Simulation summary

RuRhGa2 (P4/mmm) was studied in DFT (PBEsol), where its formation energy equals -0.55 eV per atom.

Within PBE+U, Sr5Co2MnO10 (Cm, no. 8) is found to have a magnetic moment per atom of 0.61 μB/atom.

BaAl2HfO6 (Imm2, no. 44) was studied in revPBE, where its electron effective mass m* equals 1.66 mₑ.

Within DFT (PBEsol), CuCrHfSe4 (P2/m, no. 10) (+1% axial strain in the [001] direction) is found to have a highest spin magnetic moment among all atomic sites of 2.812 μB, an E(ε) − E(0) of 0.424 meV per atom and a uniaxial stress (tension positive) of 0.740 GPa.

Within DFT-LDA, ordered NiGe0.5Si0.5 (Pmc21, no. 26) (biaxially strained by +3% in the (001) plane) is found to have a density of states N(E) averaged over approximately EF ± 0.2 eV of 0.325 states/eV per atom, an E(ε) − E(0) of 17.16 meV per atom and an avg. in-plane stress (+ = tension) of 6.968 GPa.

ordered ZrSe0.5Te1.5 (P3m1, no. 156) was studied in DFT-LDA, where its volume equals 27.0 Å³/atom.

Ta2NbN3 (P-6, no. 174) was studied in LAK (remark: doubtful: it includes the strain energy of another functional's geometry), where its formation energy equals -1.29 eV per atom.

rock-salt indium(III) arsenide (Fm-3m, no. 225) (biaxially strained by +0.8% in the (111) plane) was studied in DFT-LDA, where its volume equals 22.0 Å³/atom. Experimentally, unstrained InAs (F-43m) has a volume of 27.79 Å³/atom (diffraction).

Within r2SCAN meta-GGA, Cd2ZnS3 (I-4m2, no. 119) is found to have a hole effective mass (harmonic mean over directions) of 0.374 mₑ.

iron pyrite (FeS2) was studied in DFT (PBE), where its ν (Hill average) equals 0.163, its longitudinal acoustic velocity (polycrystalline average) equals 8.194 km s⁻¹, its isotropic aggregate VS equals 5.199 km s⁻¹ and its θD^el equals 721.2 K. Experiment gives FeS2 (Pa-3) a Poisson's ratio of 0.15 (pyrite), a longitudinal speed of sound of 8.4 km/s (pyrite), a transverse speed of sound of 5030 m/s (pyrite) and a Debye temperature of 637 K.

Within DFT (PBE), WTi3Si4 (Pmm2) (+1% biaxial strain in the (001) plane, other dimensions held) is found to have a calculated Eg of 0.00 eV.

titania (Pnma, no. 62) (biaxially strained by -1% in the (010) plane) was studied in DFT (PBE), where its E(ε) − E(0) equals 0.991 meV per atom and its avg. in-plane stress (+ = tension) equals -0.561 GPa.

Mg2Zn3S3Se2 (R3m, no. 160) was studied in DFT (PBEsol), where its formation energy equals -0.96 eV per atom.

luzonite-type Ga0.75In0.25As was studied in PBE0, where its calculated minimum direct band gap equals 1.605 eV. Measurements on Ga0.75In0.25As (alloy, F-43m) find a band gap of 1.18 eV (film, strained on GaAs, optical measurement).

Within DFT (PBE), PtNiSi2 (Pmn21) (-1.5% uniaxial strain along [010]) is found to have a density of states N(E) averaged over approximately EF ± 0.2 eV of 0.277 states/eV per atom, an E(ε) − E(0) of 1.950 meV per atom and a uniaxial stress (tension positive) of -2.748 GPa.

Within DFT (PBEsol), LiInB2C2 (P-3m1, no. 164) is found to have a volume of 9.9 Å³/atom.

Within rev-vdW-DF2, PbSiCSn (R3m) (on the lattice of GeSiCSn) is found to have a density of states N(E) averaged over approximately EF ± 0.2 eV of 0.333 states/eV per atom and an average band velocity magnitude at EF of 9.263 10⁵ m/s.

YAl3N4 (Cm, no. 8) was studied in r2SCAN meta-GGA, where its calculated Eg equals 2.98 eV.

Within PET-OMAD-S (machine-learned potential), Ta2Nb2VN5 (Imm2) (at 4 GPa) is found to have a volume of 10.0 Å³/atom.

Within DFT (PBEsol), a 2D sheet of In3Al2GaSe6 (+1.5% in-plane biaxial strain) is found to have an E(ε) − E(0) of 3.346 meV per atom and an avg. in-plane σ2D (tension > 0) of 1.122 N/m.

Sc2LaAlO6 (R3, no. 146) was studied in SevenNet-0 (machine-learned potential), where its Voigt–Reuss–Hill shear modulus equals 62.75 GPa, its VRH-averaged elastic modulus E equals 165.9 GPa, its single-crystal elastic constant C11 equals 265.7 GPa, its single-crystal elastic constant C12 equals 128.4 GPa, its single-crystal elastic constant C13 equals 98.10 GPa and its single-crystal elastic constant C33 equals 229.0 GPa.

Cd3B2Pb3C2 (P-6m2, no. 187) was studied in DFT-LDA, where its density of states N(E) averaged over approximately EF ± 0.2 eV equals 0.433 states/eV per atom.

Within DFT (PBEsol), ordered Zr0.5Hf0.5O2 (P21/c, no. 14) (-1.5% axial strain in the [001] direction) is found to have a calculated minimum direct band gap of 3.726 eV.

ordered Ge0.75Si0.25 (P3m1, no. 156) (biaxially strained by +1.5% in the (0001) plane) was studied in r2SCAN meta-GGA (remark: without LO-TO splitting), where its highest optical phonon frequency at Γ equals 400 cm⁻¹.